LDA (VWN) run on hexagonal boron nitride, +1% [11-20] uniaxial strain finished: theoretical energy band gap = 3.35 eV [observed: unstrained BN (hexagonal, P63/mmc): band gap = 6.0 eV (direct)]
GGA-PBE run on PtNiGeSi in Pmc21 (remark: doubtful: it includes the strain energy of another functional's geometry) finished: heat of formation = -0.44 eV atom⁻¹
r²SCAN+rVV10 run on GeBi3SbTe7 in P3m1 finished: lattice constant a = 4.337 Å, lattice constant c = 24.32 Å, volumetric mass density = 7.186 g/cm³, mean nearest-neighbour (NN) spacing = 3.041 Å
PET-MAD-S 1.6 (machine-learned potential) run on orthorhombic PbCdSSe in Pmm2 finished: average volume per atom = 32.0 A^3/atom
Stillinger-Weber (force field) run on ordered MoS0.5Se1.5, isolated sheet, uniaxial strain of +1% in the sheet plane, transverse to the shortest primitive vector finished: strain-induced change in total energy = 0.946 meV atom⁻¹, uniaxial stress as force per unit width (positive for tension) = 0.984 N/m
PET-MAD-S 1.6+D3(BJ) (machine-learned potential) run on LaYAl2O6 in R32, +3.6% uniaxial strain along [11-20] (remark: doubtful: the cells may differ in a second way, such as a distortion that only some of them made, so their differences needn't come from the stated change) finished: strain-induced change in total energy = 10.75 meV atom⁻¹
GGA-PBEsol run on Fe2Pt3Ni3 in P4mm, -2% biaxial strain in the (001) plane finished: total magnetic moment per atom = 1.14 μ_B/atom
GGA-PBE run on orthorhombic ordered Sn0.3Ge0.3Si0.4 in Imm2, (001) in-plane biaxial strain of +1.5% finished: lattice constant a = 4.204 Å, lattice parameter b = 4.234 Å, lattice constant c = 29.39 Å, volumetric mass density = 4.357 g/cm³, mean nearest-neighbour (NN) spacing = 2.528 Å, minimum first-shell coordination distance d_min of Ge = 2.488 Å
rigid-ion Morse (force field) run on rutile germania in P42/mnm, (001) in-plane biaxial strain of -1% finished: strain-induced change in total energy = 3.053 meV atom⁻¹, mean in-plane normal stress in the tension-positive convention = -5.311 GPa
PW91 run on orthorhombic RhCo3 in Cmc21 finished: total magnetic moment per atom = 1.44 μ_B/atom
PET-MAD-S 1.6 (machine-learned potential) run on LiMgAgSn in F-43m finished: bulk modulus = 56 GPa
GGA-PBE run on NaLiMn2S4 in Pmm2, -0.5% biaxial strain in the (001) plane (remark: not the ground state) finished: average volume per atom = 17.5 A^3/atom
GGA-PBEsol run on tetragonal CdHgZn2Te4 in I-4, +0.75% [110] uniaxial strain finished: lattice constant a = 6.320 Å, lattice constant c = 12.43 Å, volumetric mass density = 6.381 g/cm³, mean nearest-neighbour (NN) spacing = 2.678 Å, minimum first-shell coordination distance d_min of Zn = 2.633 Å, longest Zn bond length in the first coordination shell = 2.637 Å
GFN1-xTB (tight binding) run on orthorhombic ordered W0.75Mo0.25Se2 in Pmm2, external pressure of 1.5 GPa finished: effective mass of electrons = 0.61 m_e
r²SCAN run on rock-salt potassium iodide, external pressure of 3 GPa finished: average volume per atom = 38.0 A^3/atom [observed: KI (Fm-3m) at ambient pressure: volume = 44.09 Å³/atom (diffraction)]
PW91 run on tetragonal Zn4TeSe2S in P-42m finished: bulk modulus = 53 GPa